Task: estimate the DFT-PBEsol result for a 2D slab of HfSn₂SSe₅.
Answer: electron affinity 5.52 eV

Q: What does DFT-PBEsol give for Li₃Cd (Fm3̄m)?
A: The lattice constant a is 6.583 Å, the density is 3.102 g/cm³, the mean distance to the nearest neighbour is 2.851 Å and the shortest distance between two atoms is 2.851 Å.

Q: What does DFT-PBE give for a CuO(101) slab (P4₂/mmc) (10.1 Å thick film)?
A: The surface energy is 0.65 J/m2.

Task: estimate the hybrid DFT (HSE06) result for Ti₂N₂ClBr (Pmm2).
Answer: computed band gap 1.59 eV

Q: What does PET-OMat-S (machine-learned potential) give for TiMoN (P3m1)?
A: The shear modulus (Hill average) is 103.0 GPa, the Young's modulus (Hill average) is 267.9 GPa, the elastic constant C11 is 412.1 GPa, the elastic constant C12 is 106.8 GPa, the elastic constant C13 is 147.8 GPa and the elastic constant C33 is 384.5 GPa.

Task: estimate the DFT-PBEsol result for an ilmenite-type LiNbO₃(0001) slab (4.7 Å thick film).
Answer: mean distance to the nearest neighbour 1.899 Å, distance between the film's outermost nuclei 3.120 Å and shortest distance between two atoms 1.891 Å

Task: estimate the DFT-PBEsol result for a W₅Mo(010) slab (Cmmm) (4.5 Å thick film).
Answer: computed band gap 0.00 eV

Task: estimate the DFT (r2SCAN) result for Cd substituting for In (next to 3 As and 1 Sb) in In₂AlAs₂Sb (P3m1) (25% Cd substitution).
Answer: lattice constant a 4.262 Å, lattice constant c 10.83 Å, mean distance from the doped site to its 4 nearest neighbours 2.679 Å and change in volume per atom -0.946 %

Task: estimate the PW91 result for diamond-cubic Ge (Fd-3m) (remark: doubtful).
Answer: density of states within about 0.4 eV of the Fermi level 0.041 states/eV per atom

Q: What does PBE+D3(BJ) give for a 2D slab of PdTa₂Se₅ (Cmcm) (layer count 1)?
A: The cleavage energy is 0.51 J/m2.

Q: What does DFT-PBE give for a neutral Al vacancy (next to 4 Al and 2 Au) in Hf4AuAgAl6 (C2/m) (36-atom cell, from the pure elements) (remark: doubtful: it includes the strain energy of another functional's geometry)?
A: The defect formation energy is 2.17 eV.

Task: estimate the SevenNet-0+D3(BJ) (machine-learned potential) result for zircon-type HfSiO₄.
Answer: volume 10.8 Å³/atom
In the lab, it shows a volume of 10.73 Å³/atom (diffraction).

Q: What does DFT-PBE give for Si substituting for Ga in ordered Al₁.₅Ga₀.₅O₃ (R3) (1 in every 4 substituted)?
A: The substitution energy is 1.45 eV.

Task: estimate the DFT (r2SCAN) result for a FeCo₂(112̄0) slab (P6̄m2) (4.9 Å thick film).
Answer: work function 4.37 eV

Task: estimate the DFT-PBEsol result for Sb₂NbVO₁₀ (Pm) (remark: doubtful).
Answer: mean electron mass 0.59 m_e

Task: estimate the DFT-PBE result for AlV₂Re (Fm3̄m).
Answer: volume 14.0 Å³/atom